| crystal | space group | case | functional | computed band-gap energy [eV] | expt. |
|---|---|---|---|---|---|
| skutterudite NiSb₃ | - | on the lattice of RhSb3 | DFT-HSE06 | 0.00 | - |
| ordered WS₁.₂₅Se₀.₇₅ | #156 | -2% biaxial strain in the (0001) plane | AM05 | 0.51 | - |
| BiPbO₂Cl | #63 | -3% biaxial strain in the (100) plane, other dimensions held | TPSS | 1.92 | BiPbO2Cl (Cmcm): optical gap 2.45 eV (at an unstated temperature, by diffuse reflectance, on a powder) |
| YPdCd | F-43m | - | DFT (LDA) | 0.00 | - |
| CuBa₂Tl₂O₆ | #139 | - | DFT (LDA) | 0.00 | - |
| GeSb₂Te₄ | - | sheet, +0.75% biaxial strain in its plane | HSE06@PBE | 0.66 | - |
| rorisite (CaFCl) | #129 | +1.2% biaxial strain in the (100) plane | PBE0@PBE | 8.20 | - |
| MgSe | P63mc | on the lattice of MgS | TPSS | 3.47 | unstrained MgSe (zinc blende, F-43m): band gap 4.05 eV (300 K) |
| ZnCaPI | #160 | - | DFT-PBE | 1.60 | - |
| ordered In₀.₅Al₀.₅P₀.₅As₀.₅ | #156 | +4.5% uniaxial strain along [11-20], other dimensions held | DFT-PBE | 0.37 | - |
| gamma-TaNO | - | +1.6% uniaxial strain along [100], other dimensions held | RPBE | 2.31 | unstrained TaNO (C2/m): band gap 2.03 eV (powder, optical) |
| TaLaO₄ | #13 | on the lattice of YTaO4 | DFT-PBE | 4.04 | - |
| B4N2PAs | Imm2 | - | PBE+D3(BJ) | 0.00 | - |
| ordered Cd₀.₂₅Mg₀.₅Zn₀.₂₅Te | #111 | -1% uniaxial strain along [100] | HSE06@PBE | 2.36 | - |
| wurtzite GaSb | P63mc | -1% biaxial strain in the (0001) plane | revPBE+D3(BJ) | 0.23 | GaSb (P63mc): band gap 0.84 eV (nanostructure, monochromated valence EELS onset) |
| Au₂P₃ | #12 | +4.5% uniaxial strain along [001] | DFT (LDA) | 0.00 | - |